Simulation summary

PBE+D3 predicts that pyrite iron disulfide has an electronic permittivity of 19.9. When FeS2 (Pa-3) is measured, the electronic permittivity is 21.32 (infrared reflectivity oscillator fit). DFT-PBE predicts that α-SnS (Pnma) has an electronic permittivity of 13.3. When it is measured, the electronic permittivity is 19 (single crystal, along b, 300 K, oscillator fit to polarised far-infrared reflectivity). HSEsol gives beta-silver molybdate an electronic permittivity of 4.36. revPBE+D3 gives bismuth telluroiodide (P3m1, trigonal) an electronic permittivity of 13.5. In the lab, it shows an electronic permittivity of 19 (in the basal plane). PBE+D3 gives NbSbO4 (Pna21) an electronic permittivity of 6.22. r2SCAN+D3 predicts that lithium metagermanate (Cmc2_1, orthorhombic) has an electronic permittivity of 2.87. DFT-PBEsol gives thortveitite-type Mn2P2O7 (C2/m) an electronic permittivity of 3.56. r2SCAN+U with independent particles and r2SCAN+U's gap predicts that rock-salt cobalt(II) oxide (structure from r2SCAN with a Hubbard U correction) has an electronic permittivity of 5.14. In experiments on it, the electronic permittivity is 5 (rocksalt, paramagnetic, single crystal, 300 K, infrared reflectivity fit up to 2000 cm-1). PBEsol+U predicts that CuSO4 (Pnma) (remark: on the crystal relaxed again in that, with a U of 7 eV on Cu) has an electronic permittivity of 3.76. DFT-HSE06 predicts that wurtzite cadmium selenide (P6_3mc, hexagonal) has an electronic permittivity of 5.98. When it is measured, the electronic permittivity is 6.2. r2SCAN+D3 gives ZnBa2Si2O7 (C2/c, monoclinic) an electronic permittivity of 3.01. DFT-r2SCAN gives ZnMoO4 (P-1) (on the r2SCAN+D4 structure) an electronic permittivity of 3.57.